Computed values

r2SCAN+rVV10 gives Cu2SiSe3 [Cc] an incompressibility of 76 GPa.

DFT (r2SCAN) predicts that LaCo2Ge2 [I4/mmm] has an incompressibility of 104 GPa.

DFT-PBE gives Ta2ReB6 [P-6m2] an incompressibility of 298 GPa.

DFT (r2SCAN) predicts that ScCr2B4 [Immm] has an incompressibility of 171 GPa.

DFT (r2SCAN) gives AlB2-type CaGa2 [P6/mmm] an incompressibility of 50 GPa.

r2SCAN+U predicts that MnMoO3F3 [P1] has an incompressibility of 33 GPa.

r2SCAN+rVV10 predicts that Sc2InCl2F5 [I4/mmm] has an incompressibility of 29 GPa.

r2SCAN+rVV10 gives TlAgHgO2 [C2/c] (spin-restricted) an incompressibility of 36 GPa.

r2SCAN+rVV10 predicts that In2Po2Se [Cc] has an incompressibility of 24 GPa.

r2SCAN+rVV10 predicts that RbKPtC2 [P3m1] has an incompressibility of 44 GPa.

DFT-PBE gives ordered Sn0.125Si0.875 [I-42m] an incompressibility of 79 GPa.

DFT (r2SCAN) predicts that AlB2-type UB2 has an incompressibility of 205 GPa. When it is measured, the bulk modulus is 216 GPa.

DFT-PBE predicts that PdPtSi [I-4m2] has an incompressibility of 183 GPa.

r2SCAN+rVV10 gives BaBe2N2 [P4/mbm] an incompressibility of 107 GPa.

r2SCAN+rVV10 gives Rb2PdO2 [Immm] an incompressibility of 64 GPa.

r2SCAN+U gives CeBiThF4 [P63mc] an incompressibility of 99 GPa.

r2SCAN+rVV10 predicts that CuAu-ordered AgInSe2 [P-4m2] has an incompressibility of 55 GPa. In experiments on AgInSe2 (chalcopyrite, I-42d), the bulk modulus is 42 GPa.

DFT-PBE predicts that TbPdIn [P-62m] has an incompressibility of 86 GPa.

DFT (r2SCAN) gives SiN2H2 [I-42d] an incompressibility of 46 GPa.

DFT (r2SCAN) predicts that ScAlSi [Cmcm] (spin-restricted) has an incompressibility of 90 GPa.

DFT (r2SCAN) gives ordered RuAs0.5P1.5 [Pm] an incompressibility of 189 GPa.

DFT-PBE predicts that stishovite (SiO2) [P42/mnm] has an incompressibility of 269 GPa. Measurements on it find a bulk modulus of 306 GPa (rutile type, single crystal, Brillouin scattering).

DFT (r2SCAN) gives La2Rh3Si [R-3m] (spin-restricted) an incompressibility of 134 GPa.

DFT (r2SCAN) gives Hf2Mo3Re [P63/mmc] an incompressibility of 222 GPa.

r2SCAN+rVV10 gives VO(PO4) [P-1] an incompressibility of 60 GPa.

DFT (r2SCAN) gives Hf5Ga3 [P63/mcm] an incompressibility of 128 GPa.

r2SCAN+rVV10 predicts that LaCuZnAs2 [Cm] has an incompressibility of 82 GPa.

DFT-PBE predicts that Li5N2H2(NH2) [P1] has an incompressibility of 36 GPa.

r2SCAN+U predicts that FeSb2O6 [P-31m] has an incompressibility of 138 GPa.

r2SCAN+rVV10 predicts that Ag6Mo10O33 [P-1] has an incompressibility of 73 GPa.

DFT (r2SCAN) predicts that LaRh3Ga2 [P6/mmm] has an incompressibility of 153 GPa.

DFT (r2SCAN) gives Li2MoO4 [Pmn21] (spin-restricted) an incompressibility of 32 GPa.